Compound	Symmetry	Case	Method	Calculated bandgap energy [eV]	experimental value
trigonal In₃Al₃N₅P	P3m1	+0.75% isotropic strain within the (0001) plane	r2SCAN0	0.68	-
γ-CuCl	-	+2% strain along the [001] axis, no transverse cell relaxation	GW (G₀W₀@PBE)	1.64	unstrained CuCl (F-43m): band gap 3.4 eV (direct)
rhombohedral In₄AlN₃As₂	R3m	in the In₄AlN₃P₂ lattice	PBE	0.00	-
Fe2Ni2O	Cmmm	-	PBE	0.00	-
trigonal Cd₂OTe	P3m1	P = 2 GPa	PBEsol+D3(BJ)	0.00	-
orthorhombic AlB₅N₆	Amm2	P = 1 GPa	PBE0@PBE	5.40	-
orthorhombic W₂MoS₆O₃	Cmmm	P = 2 GPa	r2SCAN	0.00	-
orthorhombic LuGe₂	Cmmm	+2% isotropic strain within the (100) plane	r2SCAN+SOC	0.00	unstrained LuGe2 (ZrSi2 type, Cmcm): band gap 0 eV (a metal, no gap)
tetragonal zircon BiVO₄	I4₁/amd	-	GLLB-SC	3.88	-
diamond (C)	-	ε_[001] = -2%, uniaxial	HSE06@PBE	4.67	unstrained C (diamond, Fd-3m): band gap 5.5 eV
hexagonal CaPb₂	P6₃/mmc	-	PBEsol	0.00	-
Li2CdPd	Fm-3m	on the lattice of Li2CdPb	PBEsol	0.00	-
cubic CsRbYTlCl₆	F-43m	-	PBE0	5.68	-
orthorhombic PbHgS₂	Amm2	-	vdW-DF-cx	0.00	-
rhombohedral K₃CO₃F	R-3c	-1% isotropic strain within the (10-10) plane	HSE06@PBE	5.72	-
Ru3PtPdNi	Pmm2	+1% biaxial strain in the (001) plane	rSCAN	0.00	-
orthorhombic ZnSiP₂	Pmn2₁	-	PBE+U	0.00	ZnSiP2 (I-42d): band gap 2.07 eV (experimental pseudodirect gap quoted from Landolt-Börnstein)
orthorhombic Nb₂WCrN₄	Amm2	+2% isotropic strain within the (001) plane	PBE	0.00	-
antifluorite Li₂Se	-	-	r2SCAN	3.45	-
trigonal Ga₂NAs	P3m1	in the Ga₂NP lattice	LDA	0.00	-
trigonal Te	P3221	at 0.5 GPa	PBE+D3(BJ)	0.00	Te (P3221) at ambient pressure: band gap 0.33 eV
Pt2Pd2GeSi3	Pm	at 5 GPa	PBEsol	0.00	-
trigonal SrBrI	P3m1	-	LDA	3.70	SrBrI (Pnma): optical gap 5.7 eV (78 K)
Rb2Li2AsBr	R3m	-	PBEsol	0.24	-